DFT results

NbPS in Immm
functional: DFT (PBEsol)
cell volume per atom: 15.8 Å^3/atom
observed: volume 16.08 Å³/atom (diffraction)

ordered Ga0.5Al0.5P in Pmn21
functional: DFT (PBEsol)
cell volume per atom: 20.3 Å^3/atom

Ta-W compound TaW in Cmmm
functional: DFT (PBE)
cell volume per atom: 17.0 Å^3/atom

titanium tungsten molybdenum silicide (Ti2WMoSi4) in Pmm2
functional: vdW-DF-C09
cell volume per atom: 14.6 Å^3/atom

calcium zinc phosphide (CaZn2P2) in C2/m
functional: r2SCAN meta-GGA
cell volume per atom: 19.0 Å^3/atom
observed: CaZn2P2 (P-3m1): volume 19.31 Å³/atom (diffraction)

Ag-In-Bi compound Ag3In4Bi in Pm
functional: DFT (PBEsol)
cell volume per atom: 23.0 Å^3/atom

Bi2Sb2SeTe5 in C2/m
functional: rev-vdW-DF2
cell volume per atom: 32.9 Å^3/atom

ordered Sn0.5Si0.375Ge0.125 in Cm
functional: GFN1-xTB (tight binding)
cell volume per atom: 27.4 Å^3/atom

bismuth telluride (Bi2Te3) in R-3m
functional: PET-OMAD-S+D3(BJ) (machine-learned potential)
cell volume per atom: 31.6 Å^3/atom
observed: volume 33.87 Å³/atom (diffraction)

Pd-Ni compound PdNi in R-3m
functional: DFT (PBEsol)
cell volume per atom: 12.7 Å^3/atom

In4PAs2Sb in Pm
functional: MACE-MPA-0 (machine-learned potential)
cell volume per atom: 30.4 Å^3/atom

Cd2SiO4 in Fd-3m
functional: SevenNet-l3i5 (machine-learned potential)
cell volume per atom: 12.2 Å^3/atom

Sn2Sb2Se5 in Cm
functional: PET-MAD-S 1.6 (machine-learned potential)
cell volume per atom: 29.1 Å^3/atom

titanium niobium nitride (Ti2NbN3) in I4/mmm
functional: DFT (PBEsol)
cell volume per atom: 9.7 Å^3/atom

Hf2Zr6C3N5 in C2
functional: DFT (PBE)
cell volume per atom: 12.4 Å^3/atom

lead molybdenum tungsten oxide (Pb2MoWO8) in I-4
functional: r2SCAN meta-GGA
cell volume per atom: 15.0 Å^3/atom

AgAsO3 in C2/c
functional: DFT (PBE)
cell volume per atom: 15.9 Å^3/atom
observed: AgAsO3 (Pca21): volume 13.57 Å³/atom (diffraction)

Co2LiNaCs4F12 in R3m
functional: DFT (PBEsol)
cell volume per atom: 16.2 Å^3/atom

Pb7S6Se in C2/m
functional: PET-OMAD-S (machine-learned potential)
cell volume per atom: 26.1 Å^3/atom

potassium sodium tantalum oxide (KNaTa2O6) in R3
functional: PW91
cell volume per atom: 14.5 Å^3/atom

Ge2SiN4 in P21/m
functional: PET-MAD-S 1.6 (machine-learned potential)
cell volume per atom: 11.6 Å^3/atom

aluminum antimonide (AlSb)
functional: PBEsol+D3
cell volume per atom: 28.7 Å^3/atom
observed: volume 28.86 Å³/atom (diffraction)

HfWO5 in Pmc21
functional: r2SCAN meta-GGA
cell volume per atom: 16.7 Å^3/atom

Na2TeO3 in Pma2
functional: PET-OMAD-S (machine-learned potential)
cell volume per atom: 15.6 Å^3/atom
observed: Na2TeO3 (P21/c): volume 14.67 Å³/atom (diffraction)